{"formula": "HfSi4Ge5", "sg": "I-4m2", "xc": "SevenNet-0 (machine-learned potential)", "remark": "without LO-TO splitting", "highest zone-center phonon [cm-1]": 348}
{"formula": "L12 scandium trialuminide", "sg": "Pm-3m", "xc": "GGA-PBE", "density of states within about 0.2 eV of the Fermi level [states/eV per atom]": 0.340, "mean Fermi velocity [10⁵ m/s]": 6.990, "Drude plasma energy (mean over directions) [eV]": 5.703, "resistivity times mean free path, ρλ (mean over directions) [10⁻¹⁶ Ω m²]": 13.30}
{"formula": "tetragonal WSi2", "sg": "I4/mmm", "xc": "WC", "density of states within about 0.2 eV of the Fermi level [states/eV per atom]": 0.086}
{"formula": "rock-salt barium monosulfide", "xc": "SevenNet-0 (machine-learned potential)", "longitudinal speed of sound in a polycrystal [km/s]": 3.950, "transverse speed of sound in a polycrystal [km/s]": 2.262, "elastic Debye temperature [K]": 231.6}
{"formula": "ordered Cd0.25Hg0.25Zn0.5S", "sg": "P3m1", "xc": "Stillinger-Weber (force field)", "lowest optical phonon at the zone centre (negative if imaginary) [cm⁻¹]": 45.47}
{"formula": "CsGeBrI2", "sg": "Cm", "xc": "GGA-PBE", "lowest optical phonon at the zone centre (negative if imaginary) [cm⁻¹]": 11.84}
{"formula": "Na2FeO3", "sg": "Cmc2_1", "xc": "GGA-PBEsol", "formation energy [eV/atom]": -1.46}
{"formula": "Si6GeSn5", "sg": "Cm", "case": "+4.5% shear strain between [010] and [001]", "xc": "PBE+D3(BJ)", "theoretical band gap [eV]": 0.00}
{"formula": "Tl3SbTe3", "sg": "R3m", "case": "+4.5% [1-100]/[0001] shear strain", "xc": "PBEsol0", "theoretical smallest direct gap [eV]": 1.637}
{"formula": "C14 ScFe2", "case": "biaxially strained by -1% in the (0001) plane", "xc": "GGA-PBEsol", "volume [Å³/atom]": 13.2, "expt.": "unstrained ScFe2 (Fd-3m): volume = 14.53 Å³/atom (diffraction)"}
{"formula": "δ-WN", "sg": "P-6m2", "xc": "rev-vdW-DF2", "lowest optical phonon at the zone centre (negative if imaginary) [cm⁻¹]": 469.2}
{"formula": "Nb2V2CN3", "sg": "Cmmm", "xc": "PET-MAD-S 1.6 (machine-learned potential)", "volume [Å³/atom]": 10.0}
{"formula": "ordered Ge0.25Si0.75O2", "sg": "P321", "case": "50% unlike-species pairs, P321 ordering", "xc": "GGA-PBE", "energy relative to the P3 order [meV/atom]": 0.031}
{"formula": "Ag2CuIn", "sg": "P3m1", "case": "+1.5% biaxial strain in the (0001) plane, other dimensions held", "xc": "GGA-PBEsol", "energy relative to the unstrained cell [meV/atom]": 4.278, "mean in-plane stress, positive in tension [GPa]": 2.890}
{"formula": "ordered SnS0.5Te0.5", "sg": "Cm", "case": "[100] axis strained by -3%, remaining dimensions unchanged", "xc": "GGA-PBEsol", "energy relative to the unstrained cell [meV/atom]": 7.656, "uniaxial stress, positive in tension [GPa]": -3.085}
{"formula": "ordered AlSe0.75S0.25", "sg": "P3m1", "xc": "PET-OMAD-S+D3(BJ) (machine-learned potential)", "remark": "without LO-TO splitting", "highest zone-center phonon [cm-1]": 469}